{"formula": "half-Heusler ZrRuSb", "xc": "r2SCAN", "ΔH_f [eV/atom]": -0.66}
{"formula": "Li5Fe3Ti2O10", "sg": "P1", "xc": "r2SCAN+U", "ΔH_f [eV/atom]": -2.38}
{"formula": "rhombohedral MgTiN2", "sg": "R32, no. 155", "xc": "r2SCAN", "ΔH_f [eV/atom]": -1.56}
{"formula": "monoclinic Cu2Al2Te3S", "sg": "C2, no. 5", "xc": "r2SCAN", "ΔH_f [eV/atom]": -0.53}
{"formula": "orthorhombic Sr3TeO4I2", "sg": "Amm2, no. 38", "xc": "r2SCAN", "ΔH_f [eV/atom]": -2.33}
{"formula": "NaGe3SbTe5", "sg": "Cm", "xc": "r2SCAN+rVV10", "ΔH_f [eV/atom]": -0.22}
{"formula": "monoclinic Y5ZrN4", "sg": "C2/m, no. 12", "xc": "r2SCAN", "ΔH_f [eV/atom]": -1.50}
{"formula": "monoclinic IrTe2", "sg": "C2/m, no. 12", "xc": "r2SCAN", "ΔH_f [eV/atom]": -0.34}
{"formula": "spinel MgGa2O4", "sg": "Fd-3m", "xc": "r2SCAN+rVV10", "ΔH_f [eV/atom]": -2.42}
{"formula": "tetragonal TmOBr", "sg": "P4/nmm, no. 129", "xc": "HSE06+D3", "ΔH_f [eV/atom]": -3.21}
{"formula": "NaDyW2O8", "sg": "I-4", "xc": "r2SCAN", "ΔH_f [eV/atom]": -2.75}
{"formula": "atokite (Pd3Sn)", "xc": "r2SCAN", "ΔH_f [eV/atom]": -0.50}
{"formula": "tetragonal Tl2SnSb", "sg": "P4mm, no. 99", "xc": "r2SCAN", "ΔH_f [eV/atom]": 0.03}
{"formula": "In2V2O7", "sg": "C2/m", "xc": "HSE06", "ΔH_f [eV/atom]": -2.15}
{"formula": "tetragonal Co2FeGe", "sg": "P4/mmm, no. 123", "xc": "r2SCAN", "ΔH_f [eV/atom]": -0.15, "experiment": "Co2FeGe (Fm-3m): formation enthalpy -46 kJ/mol (give or take 0.022, at 298 K, by direct synthesis calorimetry)"}
{"formula": "orthorhombic CuBi", "sg": "Pmma, no. 51", "xc": "r2SCAN+rVV10", "ΔH_f [eV/atom]": 0.08}
{"formula": "VSi2O6", "sg": "C2/c", "xc": "HSE06", "ΔH_f [eV/atom]": -2.75}
{"formula": "rhombohedral Y3Cu2Al7", "sg": "R-3m, no. 166", "xc": "r2SCAN", "ΔH_f [eV/atom]": -0.54}
{"formula": "orthorhombic LaNiRhIn", "sg": "Pmma, no. 51", "xc": "r2SCAN", "ΔH_f [eV/atom]": -0.59}
{"formula": "trigonal In12Ta(PF6)11F6", "sg": "P-3m1, no. 164", "xc": "r2SCAN", "ΔH_f [eV/atom]": -2.66}
{"formula": "BiAl(BO3)2", "sg": "R-3", "xc": "HSEsol", "ΔH_f [eV/atom]": -2.42}
{"formula": "tetragonal CuInSiS4", "sg": "I-4, no. 82", "xc": "r2SCANh", "ΔH_f [eV/atom]": -0.73}
{"formula": "tetragonal CaPt2Al2", "sg": "I4/mmm, no. 139", "xc": "r2SCAN", "ΔH_f [eV/atom]": -1.11}
{"formula": "triclinic Gd8Lu7ScO24", "sg": "P-1, no. 2", "xc": "r2SCAN", "ΔH_f [eV/atom]": -3.75}
{"formula": "tetragonal Pt15CuSi8", "sg": "I-4m2, no. 119", "xc": "r2SCAN", "ΔH_f [eV/atom]": -0.72}
{"formula": "AgHg7Cd24Se32", "sg": "P-43m", "xc": "r2SCAN+rVV10", "ΔH_f [eV/atom]": -0.58}
{"formula": "diopside (CaMgSi2O6)", "sg": "C2/c, no. 15", "xc": "HSE06", "ΔH_f [eV/atom]": -3.04, "experiment": "formation enthalpy -3.3172 eV/atom (diopside, 298 K, assessed for consistency with phase equilibria)"}
{"formula": "rhombohedral ZnMnO3", "sg": "R-3, no. 148", "xc": "r2SCAN+U+rVV10", "ΔH_f [eV/atom]": -1.83}
{"formula": "LiYb2Cl5", "sg": "C2/c", "xc": "r2SCAN+rVV10", "ΔH_f [eV/atom]": -2.55}
{"formula": "rhombohedral Pt11ZrS24", "sg": "R-3, no. 148", "xc": "rev-vdW-DF2", "ΔH_f [eV/atom]": -0.49}
{"formula": "hexagonal CaPd3Cu2", "sg": "P6/mmm, no. 191", "xc": "r2SCAN", "ΔH_f [eV/atom]": -0.37}
{"formula": "monoclinic Cu16MgHg7Ge8S32", "sg": "Cm, no. 8", "xc": "r2SCANh", "ΔH_f [eV/atom]": -0.46}